PtAu3 (C2/m) by MACE-MPA-0 (machine-learned potential) → atomic volume 17.3 Å³ per atom
CrMo2Os6Si3 (Immm, orthorhombic), on the lattice of CrMo2Fe6Si3 by r2SCAN meta-GGA (remark: doubtful: it relaxed to a cell whose proportions differ from the given one's by over 8%; without LO-TO splitting) → maximum zone-center phonon frequency (no LO-TO splitting) 422 cm^-1
Co2GeRuSi2 (P4mm, tetragonal) by HSE06 hybrid DFT → v_t (polycrystal) 2.672 km s⁻¹, Debye temperature (elastic) 395.9 K
Y2ScGa6 (P6/mmm) by HSE06 hybrid DFT → atomic volume 20.3 Å³ per atom
NbCo2 (Immm) by PET-OMat-S (machine-learned potential) → lowest optical-branch frequency at the BZ center (negative for an imaginary mode) 145.1 cm^-1
C2CoN2S2 (C2/m, monoclinic), at 2 GPa by revTPSS → largest single-site spin moment (m_max) 1.768 μB; vs measured: C2CoN2S2 (C2/m) at ambient pressure: ordered moment = 3.02 μB (for Co, 1.5 K, neutron powder diffraction)
AlB2-type scandium diboride, +1.5% uniaxial strain along [0001] by HSE06 hybrid DFT → atomic volume 10.1 Å³ per atom; vs measured: unstrained ScB2 (P6/mmm): volume = 10.08 Å³/atom (diffraction)
Ag2RuSc2 (I4/mmm, tetragonal) by HSE06 hybrid DFT → atomic volume 17.9 Å³ per atom